DFT results

β-SrSi2 (I41/amd) was studied in DFT-r2SCAN, where its reflectance (450 nm) equals 36 %, its reflectance (550 nm) equals 42 %, its reflectance (633 nm) equals 55 % and its reflectance (650 nm) equals 58 %.
Within DFT-r2SCAN, BaIn5 (#191) is found to have an interband ε2 (3 eV) of 8.5 and an interband ε2 (5 eV) of 4.0.
As4Mg2Sr3 (#12) was studied in r2SCAN+rVV10, where its interband ε2 (0.5 eV) equals 0.83, its interband ε2 (0.75 eV) equals 0.58, its interband ε2 (1 eV) equals 0.60, its interband ε2 (1.25 eV) equals 0.70, its interband ε2 (1.5 eV) equals 1.0 and its interband ε2 (2 eV) equals 1.7.
Within GW (G0W0 from r2SCAN), KP3Zn4 (#166) is found to have a computed least direct gap of 1.46 eV, a quasiparticle weight at valence top of 0.77, a quasiparticle weight at conduction bottom of 0.78, a computed band gap with spin-orbit coupling of 1.29 eV and a computed least direct gap with spin-orbit coupling of 1.45 eV.
Within DFT-r2SCAN, In4NbTi5 (#123) (remark: elastically unstable) is found to have a density of 6.93 g/cm³.
Within DFT-HSE06, SrNbO2N (Ima2) is found to have a computed least direct gap of 2.63 eV and a computed band gap with spin-orbit coupling of 2.61 eV. Experiment gives SrNbO2N (alloy, I4/mcm) a band gap of 1.9 eV (optical absorption edge). Experiment gives SrNbO2N (perovskite, I4/mcm) a band gap of 1.8 eV (powder, UV-vis diffuse reflectance spectroscopy).
Within r2SCAN+SOC, BaCa6V4O17 (R-3m) is found to have a valence spin splitting of 0.00 meV, a valence spin splitting coefficient α of 0.00 eV Å, a conduction spin splitting of 0.00 meV and a conduction spin splitting coefficient α of 0.00 eV Å.
Within DFT-r2SCAN, Rb2K2PuO6 (C2/m) is found to have a distance to the next valence band of 0.00 eV.
Within DFT-r2SCAN, AgZn2WO6 (P21/c) is found to have a field gradient Vzz (Ag) of 4.85 ×10²¹ V/m², a field gradient's asymmetry (Ag) of 0.77, a field gradient Vzz (Zn) of 4.49 ×10²¹ V/m², a field gradient's asymmetry (Zn) of 0.98, a quadrupole coupling size (Zn) of 13.2 MHz and a highest NQR line (Zn) of 3.52 MHz.
Within DFT-r2SCAN, Sr2Rh5Cu5 (Pmmm) is found to have a volume of 16.4 Å³/atom.
Na2Mg(H2P2O7)2·4H2O (P21/m) was studied in r2SCAN+rVV10 shifted to the HSE06 gap, where its refractive index at 589 nm (perpendicular to the bc plane) equals 1.48, its refractive index at 589 nm (along c) equals 1.51 and its refractive index at 589 nm (along b) equals 1.52.
Within DFT-r2SCAN, AuHf2Rh (#12) is found to have a unscreened plasma energy of free electrons of 3.05 eV, a least unscreened plasma energy over polarisations of 2.20 eV, a lowest plasmon of 13.12 eV, a plasmonic quality −ε1/ε2 at 633 nm of 0.20, a sunlight absorbed by an opaque piece of 43 % and a daylight through a 10 nm film of 30 %.